Computed values

Formula & Symmetry & Functional & Result & experiment \\
\hline
LuNiCd7 & Cmcm & PBEsol, Reuss's bound at 300 K & Reuss bulk modulus at 300 K by PBEsol 64.9 GPa & - \\
Na3TaO4 & C2/m & r2SCAN & volume 12.1 Å³/atom & - \\
MoSe$_{4}$Te$_{2}$W$_{2}$ & Amm2 & r2SCAN+D4 & density 7.59 g/cm³; energy above competing phases 52 meV/atom & - \\
Cs$_{2}$F$_{6}$Si & Fm-3m & r2SCAN & formation energy -3.43 eV/atom & formation enthalpy = -2801 kJ/mol (298 K) \\
A15 Nb$_{3}$Pt & Pm-3n & r2SCAN & formation energy -0.46 eV/atom & - \\
Ge$_{3}$Lu & Cmcm & r2SCAN+rVV10 & density 8.44 g/cm³; energy above competing phases 28 meV/atom; cohesive energy 4.63 eV/atom; states at Fermi level 0.27 per eV per atom & - \\
HfPdSi & Pnma & r2SCAN & volume 16.0 Å³/atom & volume = 16.05 Å³/atom (diffraction) \\
K$_{2}$PdPt$_{2}$Se$_{4}$ & Fmmm & HSE06 & calculated least direct gap 1.23 eV & - \\
HgTe & P3221 & r2SCAN+D4 & net magnetic moment 0.00 μB/atom & - \\
C$_{2}$Na$_{2}$O$_{6}$Sr & P1 & r2SCAN & density 2.93 g/cm³; energy above competing phases 44 meV/atom; cohesive energy 5.39 eV/atom & - \\
AgTh3AsO5 & P4/nmm & r2SCAN & volume 16.1 Å³/atom & - \\
HgZn(AsO4)(OH) & Pnma & r2SCAN+rVV10 & formation energy -1.26 eV/atom & - \\
BaMg2Cd2 & P4/nmm & r2SCAN & share of sunlight that a flat surface absorbs 31 %; plasmonic quality −ε1/ε2 at 532 nm 0.50; reflectance at 532 nm 53 %; transmittance of daylight through a film 10 nm thick 42 % & - \\
SrMg2N2 & P-3m1 & r2SCAN's bands with HSE06's correction to the gap (with spin-orbit coupling) & calculated band gap with spin-orbit coupling 2.95 eV & - \\
NiS$_{4}$SiTl$_{2}$ & I4/mcm & r2SCAN+rVV10 & density 5.77 g/cm³; energy above competing phases 42 meV/atom; cohesive energy 3.94 eV/atom & - \\
GeMn$_{3}$S$_{4}$ & I4/mmm & r2SCAN+rVV10 & mean electron effective mass 0.39 m_e & - \\